Simulation summary

1. Ba3SbO6 (space group R-3), Bi_Sb center, sublattice concentration 1/4: GGA-PBEsol density of states within about 0.4 eV of the Fermi energy 0.828 states/eV per atom
2. Hf3Sn2Se5Te5 (space group P1), neutral Te interstitial, 30-atom cell, from the pure elements: HSE06+D3(BJ) (remark: doubtful: it includes the strain energy of another functional's geometry) defect formation energy 1.1 eV
3. Mn4Ir7Ge6 (space group Im-3m), Mg substituting for Mn, 1 in 8: HISS (remark: not the ground state) density of states within about 0.4 eV of the Fermi energy 0.252 states/eV per atom, spin polarization around the Fermi energy 55.22 %, total spin moment per cell 33.29 Bohr magnetons, maximum site-projected spin moment 4.523 Bohr magnetons
4. CuAg5 (space group Amm2): vdW-DF2 density of states within about 0.2 eV of the Fermi energy 0.277 states/eV per atom
5. Zr2PdPtGe2 (space group Pmc21): r2SCAN meta-GGA theoretical density 10.17 g/cm3, average distance from each atom to its closest neighbor 2.621 Å, lattice parameter a 3.976 Å, unit-cell edge length b 7.714 Å, c 6.699 Å, average nearest-neighbor distance around Pt (CN = 12) 2.884 Å
6. Ir2LaO6 (space group P-31m), neutral V_Ir center, simulation box of 27 atoms: HSE06 hybrid DFT (remark: doubtful) total spin moment per cell 6 Bohr magnetons, maximum site-projected spin moment 1.417 Bohr magnetons
7. Zn2Cd2MgSe5 (space group R3m), neutral V_Se center (next to 1 Cd and 3 Mg), simulation box of 40 atoms: HSE06 hybrid DFT calculated largest eigenvalue gap in the neighborhood of the Fermi level 1.930 eV, calculated E_gap (HOMO-LUMO) 1.930 eV
8. CuNpPO (space group P4/nmm): SevenNet-0 (machine-learned potential) volume per atom 15 A^3/atom [observed: volume 14.57 Å³/atom (100 K, diffraction)]
9. Pd4Pt6Si5 (space group C2), Ni_Pt center (site 5 of 6), sublattice concentration 1/12: GGA-PBEsol substitution energy E_sub 0.6 eV
10. BeCu2GeSe3Te (space group Cm): r2SCAN meta-GGA lattice parameter a 7.846 Å, unit-cell edge length b 7.732 Å, c 6.922 Å, theoretical density 5.508 g/cm3, average distance from each atom to its closest neighbor 2.346 Å, average nearest-neighbor distance around Be (CN = 4) 2.328 Å
11. CaMg5Ga2 (space group Immm), (010) surface, 12.6 Å film: r2SCAN meta-GGA γ_surf 0.8 J/m2
12. Ir3Ti2Ca(110) surface (space group P4/mmm), d_slab = 8.6 Å: r2SCAN meta-GGA average distance from each atom to its closest neighbor 2.633 Å, film thickness t from the outermost nuclear positions 7.658 Å, minimum atomic pair distance r_min 2.428 Å
13. InZn3Pt4Sr2 (space group P-4m2), neutral Sr_Pt center (site 1 of 3), simulation box of 30 atoms: HISS density of states within about 0.4 eV of the Fermi energy 0.320 states/eV per atom
14. zinc-blende GaN (space group F-43m), Zr substituting for Ga, 1 in 16: HSE06 hybrid DFT calculated E_gap (HOMO-LUMO) 0.000 eV
15. LiNbO3-type ZnSnO3 (space group R3c), Ag substituting for Zn, 1 in 8: GGA-PBEsol total spin moment per cell 0.998 Bohr magnetons, maximum site-projected spin moment 0.398 Bohr magnetons
16. InNiLa (space group P31m): r2SCAN meta-GGA lattice parameter a 7.601 Å, c 4.020 Å